Computed values

zinc-blende Sn₀.₅Si₀.₅ by HSE06@PBE -> calculated VBM–CBM gap 1.07 eV
TaNbCN (space group P4/mmm), under biaxial strain of -2.4% in the (100) plane by r2SCAN -> unit-cell edge length c 4.351 angstrom, D_calc 11.71 g/cc, mean nearest-neighbor separation 2.175 angstrom, minimum first-shell coordination distance d_min of N 2.175 angstrom, longest N–neighbour distance in the first coordination sphere 2.212 angstrom, out-of-plane strain normal to (100) 2.048 %
Ga3AlAs4 (space group I-42m), +3% uniaxial strain along [100] by GFN1-xTB (tight binding) (remark: without LO-TO splitting) -> highest optical phonon frequency at Γ 313 cm^-1
InS, 2D sheet by r2SCAN -> electron effective mass m* 0.26 m₀
cubic Cs₂ZrI₆, under biaxial strain of -0.8% in the (001) plane by PBEsol -> calculated lowest direct band-gap energy E_dir 1.623 eV
InSb (space group F-43m), cell parameters taken from GaSb by MACE-MPA-0 (machine-learned potential) -> bulk modulus 91 GPa [measured: unstrained InSb (F-43m): bulk modulus = 48.31 GPa]
AsS (space group Fm-3m) by PBE -> cell volume per atom 19.3 A^3/atom [measured: AsS (P21/c): volume = 24.99 Å³/atom (293 K, diffraction)]
Nb₃Zn (space group Pmm2) by vdW-DF-cx -> calculated VBM–CBM gap 0.00 eV
Li₂MgZrO₄ (space group I-4m2), uniaxial strain ∥ [001]: +0.8% by r2SCAN -> strain energy per atom 0.186 meV atom⁻¹, uniaxial tensile stress (negative in compression) 0.740 GPa
SnPb₃O₄ (space group I4mm), (001) biaxial strain, ε∥ = +2.4%, ε⊥ = 0 by rev-vdW-DF2 -> electron effective mass m* 0.35 m₀
Ti₆NbN₇ (space group R-3m), 9 GPa by PBE -> cell volume per atom 9.5 A^3/atom
TiTaNbN₃ (space group Imm2), [010] axis strained by +1%, remaining dimensions unchanged by r2SCAN -> calculated VBM–CBM gap 0.00 eV